At the MACE-MPA-0 (machine-learned potential) level, Ti4PtNiAl6 (Imm2) shows a min. optical phonon freq. at Γ (imag. as negative) of 77.59 cm-1.
At the DFT-PBEsol level, Au4CoGa (Cmmm) shows an average volume per atom of 15.5 Å³ per atom.
According to r2SCAN-L, HfZr2C2 (P3m1) has a density of states within about 0.2 eV of the Fermi energy of 0.251 states/eV per atom.
At the WC level, Ag2InGaTe4 (I-42m) shows a computed band gap of 0.00 eV. When AgGa0.5In0.5Te2 (alloy, I-42d) is measured, the band gap is 1.12 eV (film, 295 K, optical absorption edge).
At the r2SCAN-L level, aluminum selenide (C2/c) shows a computed lowest direct band-gap energy E_dir of 0.733 eV. In the lab, Al2Se3 (defect wurtzite, P63mc) shows a band gap of 3.1 eV (300 K).
At the DFT-r2SCAN level, AlRuNi2C (P4/mmm) shows a heat of formation of -0.21 eV per atom.
According to rev-vdW-DF2, TaWS2Se2 (Pm) has a density of states within about 0.4 eV of the Fermi energy of 0.361 states/eV per atom.
According to PBEsol+SOC, BaOsF6 (R-3m) has a computed band gap of 0.35 eV.
At the vdW-DF-cx level, LiLuTe2 (R-3m) shows a computed band gap of 1.00 eV.
At the DFT (LDA) level, ScAlSi2 (P-3m1) shows a density of states within about 0.2 eV of the Fermi energy of 0.268 states/eV per atom.
At the GW (G₀W₀@PBEsol) level, fluorite-type lead dioxide (at a pressure of 3 GPa) shows a computed band gap of 0.00 eV. Measurements on PbO2 (β, P42/mnm) at ambient pressure find an optical gap of 1.7 eV.
At the PET-MAD-S 1.6 (machine-learned potential) level, PbGe2SSe2 (P3m1) shows an incompressibility of 36 GPa.
According to PBEsol+SOC, Gd2HfN2S2 (I4/mmm) has a net magnetization of 1.99 μ_B/atom.
At the DFT-r2SCAN level, Pt5PbP (P4/mmm) (+1.2% biaxial strain in the (110) plane) shows a lattice parameter along the a axis of 3.984 Å, a lattice parameter c of 7.377 Å, a mass per unit volume of 17.22 g/cm^3, a nearest-neighbor distance averaged over all atoms of 2.540 Å, a shortest P nearest-neighbour distance of 2.440 Å and a longest P bond length in the first coordination shell of 2.440 Å.
According to PET-OMat-S (machine-learned potential), IrNi3Ge2 (P3m1) has an isotropic shear modulus μ (Hill approximation) of 29.16 GPa, a polycrystalline Young's modulus (Hill) of 82.82 GPa, a second-order elastic constant C11 of 257.3 GPa, a second-order elastic constant C12 of 200.3 GPa, a second-order elastic constant C13 of 136.1 GPa and a second-order elastic constant C33 of 176.0 GPa.
According to MS-PBEl, HfZrN2 (P-6m2) has an average volume per atom of 11.8 Å³ per atom.
At the r2SCAN+D3(BJ) level, HfPt2SSe5 (P3m1) shows a lattice parameter along the a axis of 3.694 Å, a lattice parameter c of 16.84 Å, a mass per unit volume of 8.310 g/cm^3 and a nearest-neighbor distance averaged over all atoms of 2.537 Å.
At the SOGGA11 level, VTi2Si2C5 (P3m1) shows a heat of formation of -0.17 eV per atom.
According to DFT-PBEsol, LiTaPt2 (P4/mmm) has a heat of formation of -0.64 eV per atom.
At the rSCAN level, RbKCu2C4 (P-4m2) (at a pressure of 2 GPa) shows an average volume per atom of 21.1 Å³ per atom.
At the DFT-PBEsol level, LaBiIn2O6 (Pmn21) (-0.5% biaxial strain in the (010) plane) shows an absorption edge at α = 10 μm⁻¹ of 3.330 eV, a R at 589 nm of 19.55 %, an optical constant n at 589 nm of 2.585, an extinction coefficient at 589 nm of 0.000, an optical constant n at 193 nm of 2.005 and an extinction coefficient at 193 nm of 1.455.
At the DFT-PBEsol level, lithium cyanamide (I4/mmm) (+1% (001) biaxial strain, out-of-plane dimension fixed) shows a static relative permittivity of 5.3.
At the DFT-PBEsol level, In2TeS (P4/mmm) shows a heat of formation of -0.30 eV per atom.
At the DFT-PBEsol level, MgScNO (Pbcm) shows an isotropic shear modulus μ (Hill approximation) of 66.09 GPa, a polycrystalline Young's modulus (Hill) of 172.4 GPa, a Poisson's ratio (Hill) of 0.304, a vL (polycrystal) of 8.354 km s⁻¹ and a transverse wave speed cT in a polycrystalline solid of 4.429 km s⁻¹.